Calculated properties

GFN1-xTB (tight binding) run on tetragonal aluminum monophosphide (AlP) (space group P4_2/mnm) finished: volume = 22.5 Å³/atom
PET-OMAD-S (machine-learned potential) run on hcp calcium metal finished: volume = 40.6 Å³/atom; vs measured: Ca (Fm-3m): volume = 43.93 Å³/atom (298 K, diffraction)
HSE06 hybrid DFT run on cubic cesium hexafluorotitanate(IV) (Cs2TiF6) (space group Fm-3m) finished: volume = 21.3 Å³/atom; vs measured: Cs2TiF6 (P-3m1): volume = 18.59 Å³/atom (295 K, diffraction)
DFT (PBEsol) run on V4GaSn (space group P4/mmm) finished: volume = 14.4 Å³/atom
vdW-DF3-opt2 run on orthorhombic sodium calcium tantalum oxide NaCa2TaO5 (space group Immm) finished: volume = 14.1 Å³/atom
HSE06 hybrid DFT run on stannite CuZn2InS4 (space group I-42m), +1.6% uniaxial strain along [110] finished: volume = 20.9 Å³/atom
WC run on L12 Ag3In, +0.5% uniaxial deformation along [111] (remark: doubtful: the k-mesh, or the interpolation on it, may be too coarse) finished: volume = 18.1 Å³/atom; vs measured: unstrained Ag3In (Pm-3m): volume = 17.79 Å³/atom (diffraction)
DFT (PBEsol) run on rhombohedral PbSSeSn (space group R-3m), (0001) in-plane biaxial strain of -2% finished: volume = 25.5 Å³/atom
HSE06 hybrid DFT run on monoclinic Br3ClCsInRb2 (space group Pm) finished: volume = 42.0 Å³/atom
DFT (PBEsol) run on hexagonal Ca2GeSiZn2 (space group P-6m2) finished: volume = 20.7 Å³/atom
MACE-MPA-0 (machine-learned potential) run on tetragonal B4Ga3P7 (space group I-4m2) finished: volume = 14.9 Å³/atom
r2SCAN meta-GGA run on monoclinic intermetallic MnVFe10 (space group C2/m) (remark: doubtful) finished: volume = 12.0 Å³/atom
r2SCAN meta-GGA run on monoclinic HgLi2SeSnTe3 (space group Cm), +0.8% uniaxial deformation along [010] finished: volume = 31.3 Å³/atom
DFT (PBEsol) run on cubic zinc tin oxide Zn3SnO (space group Pm-3m) finished: volume = 15.5 Å³/atom
PET-OMAD-S (machine-learned potential) run on triclinic ordered CaAs0.5P3.5 (space group P1) finished: volume = 22.9 Å³/atom
OFR2 run on cubic intermetallic Ir2CuAl (space group Fm-3m) finished: volume = 13.1 Å³/atom
HSE06 hybrid DFT run on orthorhombic CuGeTe (space group Pmn2_1) finished: volume = 21.4 Å³/atom
rVV10 run on monoclinic SSb2Sc2Se3Te2 (space group Cm) finished: volume = 28.3 Å³/atom
r2SCAN meta-GGA run on trigonal intermetallic Ru2NiAl3 (space group P-3m1), pressure: 7.5 GPa finished: volume = 12.3 Å³/atom
r2SCAN meta-GGA run on monoclinic gold cadmium aluminum sulfide AuCdAlS3 (space group Cm) finished: volume = 22.5 Å³/atom
MACE-MPA-0 (machine-learned potential) run on BaAuZn2Ga (space group Imm2) finished: volume = 23.3 Å³/atom
mBEEF run on beta-niobium hemicarbide finished: volume = 13.8 Å³/atom
DFT (PBEsol) run on rhombohedral strontium cadmium tin oxide SrCdSn2O6 (space group R3) finished: volume = 12.9 Å³/atom
DFT (PBEsol) run on tetragonal intermetallic Mg2TiGa (space group P4/mmm) finished: volume = 17.5 Å³/atom
Stillinger-Weber (force field) run on orthorhombic HgSeTeZn (space group I2_12_12_1), pressure: 8 GPa finished: volume = 25.0 Å³/atom
PET-OMAD-S (machine-learned potential) run on hexagonal BaBrHO (space group P6_3mc) finished: volume = 23.2 Å³/atom
HSE06 hybrid DFT run on elemental silicon-III, (001) in-plane biaxial strain of -0.8% finished: volume = 17.9 Å³/atom; vs measured: unstrained Si (Ia-3): volume = 18.26 Å³/atom (diffraction)
HSE06 hybrid DFT run on orthorhombic As2GaIn3N2 (space group Amm2) finished: volume = 20.0 Å³/atom
HSE06 hybrid DFT run on trigonal BeCd3S2Te2 (space group P3m1), pressure: 6 GPa finished: volume = 24.5 Å³/atom
r2SCAN meta-GGA run on orthorhombic intermetallic Ta3Pb (space group Cmcm) finished: volume = 19.2 Å³/atom
SevenNet-l3i5 (machine-learned potential) run on Mg2Er (space group Fd-3m) finished: volume = 25.4 Å³/atom; vs measured: Mg2Er (P63/mmc): volume = 25.20 Å³/atom (diffraction)
r2SCAN meta-GGA run on tetragonal intermetallic CePdGa6 (space group P4/mmm) (remark: doubtful) finished: volume = 18.6 Å³/atom